hybrid DFT (HSE06) run on In2GaS3 (space group Cm) finished: volume = 28 Å3/atom
r2SCAN+rVV10 run on ClCrMnTe2 (space group #160) finished: volume = 25 Å3/atom
DFT (r2SCAN) run on CaFNZn (space group #166) finished: volume = 13 Å3/atom
r2SCAN+rVV10 run on BrF2GeK (space group #63) finished: volume = 20 Å3/atom
DFT (r2SCAN) run on thorium rhodium germanide ThRh2Ge2 (space group #139) finished: volume = 18 Å3/atom
DFT (r2SCAN) run on B10C2KNa (space group #107) finished: volume = 10 Å3/atom
DFT (r2SCAN) run on La4O4PoSe (space group #123) finished: volume = 22 Å3/atom
DFT (r2SCAN) run on AuSbTe (space group #15) finished: volume = 28 Å3/atom
r2SCAN+rVV10 run on Mg2NbN3 (space group Cc) finished: volume = 10 Å3/atom
r2SCAN+rVV10 run on sodium lithium aluminum fluoride Na2LiAlF6 (space group #33) finished: volume = 11 Å3/atom [observed: Na2LiAlF6 (P21/c): volume = 10.63 Å³/atom (293 K, diffraction)]
DFT (r2SCAN) run on tetragonal LiO2Y (space group #141) finished: volume = 13 Å3/atom [observed: LiO2Y (P21/c): volume = 12.87 Å³/atom (diffraction)]
r2SCAN+rVV10 run on lanthanum iridium silicide LaIrSi2 (space group #63) finished: volume = 19 Å3/atom
DFT (r2SCAN) run on CuGaAl (space group P4/nmm) finished: volume = 15 Å3/atom
DFT-PBEsol run on intermetallic PtCu2Bi (space group #216) finished: volume = 16 Å3/atom
DFT (r2SCAN) run on CsTi2Cu2As4 (space group C222) finished: volume = 29 Å3/atom
DFT-PBEsol run on TaSbO4 (space group Cc) finished: volume = 14 Å3/atom [observed: TaSbO4 (Pnna): volume = 13.37 Å³/atom (diffraction)]